{"compound": "AuGa2MnRh4", "space_group": "P4/mmm, no. 123", "system": "Hg atom occupying a Ga lattice site (HgGa) (next to 4 Au and 8 Rh), 1 out of 8", "method": "DFT-PBEsol", "lattice constant a [Å]": 4.015, "lattice constant c [Å]": 6.937, "mean distance from the doped site to its 12 nearest neighbours [Å]": 2.828, "change in volume per atom [%]": 1.126}
{"compound": "RuNi2Cu3", "space_group": "Pm", "method": "DFT-PBEsol", "lattice constant a [Å]": 4.378, "lattice constant b [Å]": 2.519, "lattice constant c [Å]": 6.202, "density [g/cm³]": 9.935, "mean distance to the nearest neighbour [Å]": 2.483, "mean distance from Ru to its 12 nearest neighbours [Å]": 2.536}
{"compound": "GaInN2", "space_group": "P-4m2, no. 115", "system": "As atom occupying a N lattice site (AsN) (next to 4 In), 1 out of 16", "method": "DFT (r2SCAN)", "lattice constant a [Å]": 3.395, "lattice constant c [Å]": 9.655, "mean distance from the doped site to its 4 nearest neighbours [Å]": 2.449, "change in volume per atom [%]": 4.085}
{"compound": "Mn5Si", "space_group": "P-62m, no. 189", "method": "DFT (r2SCAN)", "lattice constant a [Å]": 4.242, "lattice constant c [Å]": 4.068}
{"compound": "TiNiAl2", "space_group": "P3m1", "method": "DFT (r2SCAN)", "lattice constant a [Å]": 2.800, "lattice constant c [Å]": 8.485}
{"compound": "RhSi3Y2", "space_group": "P6_3/mmc, no. 194", "method": "DFT (r2SCAN)", "lattice constant a [Å]": 8.139, "lattice constant c [Å]": 7.965, "lab value": "a = 8.086, c = 7.829 Å"}
{"compound": "Mo2NbW", "space_group": "F-43m, no. 216", "method": "DFT (r2SCAN)", "lattice constant a [Å]": 6.376, "density [g/cm³]": 12.01, "mean distance to the nearest neighbour [Å]": 2.761, "shortest distance between two atoms [Å]": 2.761}
{"compound": "BC4CuN4", "space_group": "P-43m, no. 215", "system": "vanadium atom occupying a Cu lattice site, 1 out of 4", "method": "DFT (r2SCAN)", "lattice constant a [Å]": 5.409, "mean distance from the doped site to its 4 nearest neighbours [Å]": 1.996, "change in volume per atom [%]": 1.346}
{"compound": "Ag2Rb2Se2Te2Zr", "space_group": "C2, no. 5", "system": "Ba atom occupying a Rb lattice site (BaRb), 1 out of 8", "method": "DFT (r2SCAN)", "lattice constant a [Å]": 6.376, "lattice constant b [Å]": 14.49, "lattice constant c [Å]": 6.366, "mean distance from the doped site to its 18 nearest neighbours [Å]": 4.088, "change in volume per atom [%]": -1.048}
{"compound": "NpFe2Si2", "space_group": "I4/mmm", "system": "Cu substituting for Fe, 1 in 10", "method": "DFT-PBEsol", "lattice constant a [Å]": 3.892, "lattice constant c [Å]": 9.413, "mean distance from the doped site to its 4 nearest neighbours [Å]": 2.310, "change in volume per atom [%]": 0.653}
{"compound": "AgCsKSb", "space_group": "P2_1/m, no. 11", "system": "Bi atom occupying a Sb lattice site (BiSb), 1 out of 8", "method": "hybrid DFT (HSE06)", "lattice constant a [Å]": 6.602, "lattice constant b [Å]": 6.509, "lattice constant c [Å]": 7.557, "mean distance from the doped site to its 2 nearest neighbours [Å]": 2.779, "change in volume per atom [%]": 0.573}
{"compound": "GaRu2Y5", "space_group": "Fmmm, no. 69", "system": "In atom occupying a Ga lattice site (InGa), 1 out of 4", "method": "DFT (r2SCAN)", "lattice constant a [Å]": 10.79, "lattice constant b [Å]": 10.79, "lattice constant c [Å]": 13.58, "mean distance from the doped site to its 10 nearest neighbours [Å]": 3.312, "change in volume per atom [%]": 1.103}
{"compound": "A15 GeNb3", "system": "Mg atom occupying a Nb lattice site (MgNb), 4.17% Mg doping", "method": "DFT (r2SCAN)", "lattice constant a [Å]": 5.152, "mean distance from the doped site to its 14 nearest neighbours [Å]": 3.037, "change in volume per atom [%]": 0.240}
{"compound": "As2Se3", "system": "Br atom occupying a Se lattice site (BrSe) (3-fold site) in a sheet, 1 out of 27", "method": "DFT (r2SCAN)", "lattice constant a [Å]": 3.821, "height between the outermost atoms [Å]": 6.921, "mean distance from the doped site to its 3 nearest neighbours [Å]": 3.021, "change in area per atom [%]": 2.528}
{"compound": "AsSb3Sc4", "space_group": "Cmmm, no. 65", "system": "Bi atom occupying an As lattice site (BiAs), 1 out of 4", "method": "DFT (r2SCAN)", "lattice constant a [Å]": 8.233, "lattice constant b [Å]": 11.64, "lattice constant c [Å]": 4.106, "mean distance from the doped site to its 6 nearest neighbours [Å]": 2.970, "change in volume per atom [%]": 1.744}
{"compound": "Bi3Te2Se2", "space_group": "C2/m", "system": "Br substituting for Se, 16.7% Br", "method": "DFT-PBEsol", "lattice constant a [Å]": 14.10, "lattice constant b [Å]": 4.422, "lattice constant c [Å]": 7.356, "mean distance from the doped site to its 5 nearest neighbours [Å]": 3.181, "change in volume per atom [%]": 1.308}
{"compound": "MoRu2Ni", "space_group": "P4/mmm", "system": "Zn substituting for Ni, 1 in 8", "method": "DFT (r2SCAN)", "lattice constant a [Å]": 3.832, "lattice constant c [Å]": 3.629, "mean distance from the doped site to its 12 nearest neighbours [Å]": 2.697, "change in volume per atom [%]": 0.736}
{"compound": "Ta2CrFe3", "space_group": "R-3m", "system": "V substituting for Cr, 1 in 4", "method": "DFT-PBEsol", "lattice constant a [Å]": 4.819, "lattice constant c [Å]": 11.33, "mean distance from the doped site to its 6 nearest neighbours [Å]": 2.357, "change in volume per atom [%]": 0.672}
{"compound": "Ge2SnSr2", "space_group": "P4/mbm, no. 127", "method": "DFT (r2SCAN)", "lattice constant a [Å]": 7.655, "lattice constant c [Å]": 4.739}
{"compound": "Al7AuLa2", "space_group": "C222, no. 21", "system": "Zn atom occupying an Al lattice site (ZnAl) (site 5 of 5), 1 out of 21", "method": "DFT-PBEsol", "lattice constant a [Å]": 6.090, "lattice constant b [Å]": 6.084, "lattice constant c [Å]": 11.00, "mean distance from the doped site to its 5 nearest neighbours [Å]": 2.539, "change in volume per atom [%]": -0.435}
{"compound": "AuCaSeTe2Y", "space_group": "Cmcm, no. 63", "system": "Hg atom occupying an Au lattice site (HgAu), 1 out of 6", "method": "DFT (r2SCAN)", "lattice constant a [Å]": 4.284, "lattice constant b [Å]": 14.45, "lattice constant c [Å]": 10.72, "mean distance from the doped site to its 4 nearest neighbours [Å]": 2.863, "change in volume per atom [%]": 0.972}
{"compound": "AgMgSe4Zn2", "space_group": "I-42m, no. 121", "method": "DFT (r2SCAN)", "lattice constant a [Å]": 5.644, "lattice constant c [Å]": 12.25}
{"compound": "K3Ta2PbO9", "space_group": "P-3m1, #164", "system": "rubidium-for-potassium substitution (site 1 of 2), 1 in every 6 substituted", "method": "DFT (r2SCAN)", "lattice constant a [Å]": 5.782, "lattice constant c [Å]": 7.084, "mean distance from the doped site to its 12 nearest neighbours [Å]": 2.888, "change in volume per atom [%]": 0.560}
{"compound": "AuHfN", "space_group": "R-3m, no. 166", "method": "DFT (r2SCAN)", "lattice constant a [Å]": 3.542, "lattice constant c [Å]": 27.03}
{"compound": "N2OTi6", "space_group": "P-31m, no. 162", "method": "DFT (r2SCAN)", "lattice constant a [Å]": 5.167, "lattice constant c [Å]": 4.768, "density [g/cm³]": 4.989, "mean distance to the nearest neighbour [Å]": 2.097, "shortest distance between two atoms [Å]": 2.094}
{"compound": "Nb2Ru2Au", "space_group": "P4/mbm", "system": "Cu substituting for Au, 1 in 6", "method": "DFT (r2SCAN)", "lattice constant a [Å]": 7.340, "lattice constant c [Å]": 3.044, "mean distance from the doped site to its 14 nearest neighbours [Å]": 3.026, "change in volume per atom [%]": -0.484}
{"compound": "Ni3Ru7", "space_group": "P-6m2, no. 187", "method": "DFT-PBEsol", "lattice constant a [Å]": 2.661, "lattice constant c [Å]": 20.57}
{"compound": "Bi2NiRuTi2", "space_group": "I-42d, no. 122", "method": "hybrid DFT (HSE06)", "lattice constant a [Å]": 6.117, "lattice constant c [Å]": 12.19, "density [g/cm³]": 9.806, "mean distance to the nearest neighbour [Å]": 2.593, "mean distance from Ni to its 8 nearest neighbours [Å]": 2.639}
{"compound": "Co2TiO4", "space_group": "Imma", "method": "DFT (r2SCAN)", "remark": "not the ground state", "lattice constant a [Å]": 5.887, "lattice constant b [Å]": 5.947, "lattice constant c [Å]": 8.517}
{"compound": "Co3Sn7", "space_group": "Im-3m, no. 229", "system": "Sb atom occupying a Sn lattice site (SbSn) (7-fold site), 1 out of 28", "method": "DFT (r2SCAN)", "lattice constant a [Å]": 9.176, "mean distance from the doped site to its 7 nearest neighbours [Å]": 2.832, "change in volume per atom [%]": 0.305}
{"compound": "Pb2Se3Tl2", "space_group": "P-1, no. 2", "system": "Bi atom occupying a Pb lattice site (BiPb), 1 out of 8", "method": "DFT-PBEsol", "lattice constant a [Å]": 4.249, "lattice constant b [Å]": 6.810, "lattice constant c [Å]": 7.480, "mean distance from the doped site to its 5 nearest neighbours [Å]": 2.907, "change in volume per atom [%]": -0.318}
{"compound": "MoI3", "space_group": "Pmmn", "method": "r2SCAN+rVV10", "lattice constant a [Å]": 6.519, "lattice constant b [Å]": 12.37, "lattice constant c [Å]": 7.132, "lab value": "a = 12.318, b = 6.409, c = 7.118 Å (orthorhombic, dimerized chains, single crystal, 295 K, single-crystal x-ray diffraction, on the paper's own axes)"}